Calculated properties

tetragonal Ba<sub>2</sub>TiSnO<sub>6</sub> in No. 99, -2% biaxial strain in the (001) plane
functional: DFT (PBE)
strain normal to the (001) plane: 2.048 %

tetragonal ordered Si<sub>0.5</sub>Ge<sub>0.5</sub> in No. 119
functional: DFT (PBEsol)
density: 5.008 g/cm³
mean distance to the nearest neighbour: 2.565 Å
lattice constant a: 4.944 Å
lattice constant c: 2.732 Å
mean distance from the Ge site to its 6 nearest neighbours: 2.620 Å

hexagonal MoRu in No. 187
functional: rSCAN
remark: doubtful: it includes the strain energy of another functional's geometry
energy relative to the P-3m1 structure: -51.97 meV/atom

tetragonal Ca<sub>2</sub>AuScO<sub>4</sub> in No. 123
functional: DFT (PBE)
formation energy: -2.13 eV/atom

gallite (CuGaS<sub>2</sub>)
functional: PET-MAD-S 1.6 (machine-learned potential)
volume: 18.6 Å³/atom
lab value: volume 18.72 Å³/atom (diffraction)

trigonal K<sub>2</sub>PtC<sub>2</sub> in No. 164, +3% uniaxial strain along [11-20]
functional: PET-OMat-S (machine-learned potential)
energy relative to the unstrained cell: 2.015 meV/atom
uniaxial stress, positive in tension: 0.867 GPa

Bi2RuAlO6 in I4/m
functional: r2SCAN meta-GGA
magnetic moment: 0.10 μB/atom

monoclinic ordered Ta<sub>1.5</sub>Nb<sub>0.5</sub>O<sub>5</sub> in No. 6, -3.6% biaxial strain in the (010) plane, other dimensions held
functional: SevenNet-l3i5 (machine-learned potential)
energy relative to the unstrained cell: 59.23 meV/atom
mean in-plane stress, positive in tension: -14.36 GPa

tetragonal HO in No. 92
functional: r2SCAN+D3(BJ)
shear modulus (Hill average): 19.06 GPa
Young's modulus (Hill average): 46.33 GPa
elastic constant C11: 70.04 GPa
elastic constant C12: 16.51 GPa
elastic constant C13: 12.82 GPa

cubic In<sub>2</sub>Sn<sub>2</sub>O<sub>7</sub> in No. 227, at 6 GPa
functional: r2SCAN meta-GGA
volume: 11.9 Å³/atom

trigonal K<sub>2</sub>Sn<sub>2</sub>CS in No. 156
functional: PET-MAD-S 1.6 (machine-learned potential)
volume: 25.4 Å³/atom

trigonal Cd<sub>6</sub>S<sub>3</sub>Se<sub>2</sub>Te in No. 156
functional: SevenNet-l3i5 (machine-learned potential)
elastic constant C44: 12.40 GPa

rhombohedral Ga<sub>4</sub>Cl<sub>7</sub> in No. 166
functional: r2SCAN meta-GGA
density: 2.944 g/cm³
mean distance to the nearest neighbour: 2.412 Å
lattice constant a: 6.930 Å
lattice constant c: 42.89 Å
mean distance from the Cl site to its first shell of neighbours: 2.263 Å

monoclinic NaAgLi<sub>2</sub>H<sub>8</sub>N<sub>4</sub> in No. 5, +1.2% uniaxial strain along [001]
functional: DFT (PBEsol)
lattice constant a: 7.790 Å
lattice constant b: 10.14 Å
lattice constant c: 5.425 Å
density: 2.246 g/cm³
mean distance to the nearest neighbour: 1.308 Å
shortest distance from N to its first shell of neighbours: 1.031 Å

δ-NbN, on the lattice of ZrN
functional: PET-OMAD-S (machine-learned potential)
bulk modulus: 184 GPa
lab value: unstrained NbN (Fm-3m): bulk modulus 348 GPa

tetragonal MgFe<sub>2</sub>O<sub>4</sub> in No. 141, -2.4% uniaxial strain along [100]
functional: WC
magnetic moment: 0.00 μB/atom
lab value: unstrained MgFe2O4 (spinel, Fd-3m): saturation moment per atom 0.157 μB (0 K)

ordered W<sub>0.5</sub>Mo<sub>0.5</sub>Se<sub>2</sub>, freestanding sheet
functional: revTPSS
electron affinity: 3.66 eV

monoclinic HfW<sub>3</sub>Si<sub>3</sub>Ge in No. 6
functional: r2SCAN meta-GGA
remark: doubtful: it includes the strain energy of another functional's geometry
formation energy: -0.09 eV/atom

rhombohedral ordered Ge<sub>0.75</sub>Si<sub>0.25</sub> in No. 166
functional: DFT (PBEsol)
theoretical smallest direct gap: 0.212 eV

rhombohedral Mn<sub>3</sub>PtN in No. 166, +3% biaxial strain in the (10-10) plane
functional: DFT-LDA
magnetic moment: 0.00 μB/atom

PtCu4 in Immm
functional: DFT (PBEsol)
remark: without LO-TO splitting
highest zone-center phonon: 239 cm-1

rhombohedral Sb<sub>10</sub>Se<sub>3</sub> in No. 166
functional: vdW-DF-C09
volume: 29.5 Å³/atom

rhombohedral Ru<sub>4</sub>CSi<sub>3</sub> in No. 146
functional: DFT (PBEsol)
volume: 12.3 Å³/atom

orthorhombic EuCrBC in No. 59
functional: PBE+U
formation energy: 0.17 eV/atom